{"compound": "rhombohedral CsGeCl3", "space_group": "R3m", "method": "HSEsol", "formation energy [eV atom⁻¹]": -1.43}
{"compound": "B1 PbSe", "method": "SCAN", "bulk modulus K [GPa]": 53, "measured": "bulk modulus 54 GPa (cubic, from elastic constants)"}
{"compound": "matlockite-type SrClF", "space_group": "P4/nmm", "method": "r²SCAN0", "C33 [GPa]": 76.5, "C44 [GPa]": 30.6, "C66 [GPa]": 32.6, "measured": "C33 76.8 GPa (ultrasonic and Brillouin scattering), C44 28.7 GPa (ultrasonic and Brillouin scattering), C66 31.5 GPa (ultrasonic and Brillouin scattering)"}
{"compound": "NaBa2Cu3S5", "space_group": "C2/m", "method": "MS2", "calculated direct band gap [eV]": 1.17}
{"compound": "tetrahedrite Cu12Sb4S13", "method": "vdW-DF2", "lattice parameter a [Å]": 10.788, "measured": "a = 10.391 Å (tetrahedrite)"}
{"compound": "EuSe2", "space_group": "I4/mcm", "method": "revPBE", "calculated electronic band gap [eV]": 0.00}
{"compound": "LuN", "space_group": "Fm-3m", "method": "r²SCANh", "calculated electronic band gap [eV]": 0.83, "measured": "band gap 1.6 eV (rock-salt)"}
{"compound": "La2ZrS5", "space_group": "Pnma", "method": "r²SCAN0", "calculated direct band gap [eV]": 2.77}
{"compound": "GaNb4S8", "space_group": "F-43m", "method": "DFT (LDA)", "lattice parameter a [Å]": 9.840, "measured": "a = 10.02 Å (X-ray diffraction)"}
{"compound": "B2 TiFe", "method": "DFT-r2SCAN", "formation energy [eV atom⁻¹]": -0.22, "measured": "formation enthalpy -45 kJ/mol, or -0.2332 eV/atom (298 K, solution calorimetry in liquid Al)"}
{"compound": "Rb2ZrF6", "space_group": "P-3m1", "method": "DFT-PBE", "remark": "the highest of several in any direction", "longitudinal optical phonon frequency at the Γ point [cm⁻¹]": 553}
{"compound": "C16 CuAl2", "method": "rVV10", "bulk modulus K [GPa]": 98, "measured": "bulk modulus 113.4 GPa (4.2 K, ultrasonic pulse-echo)"}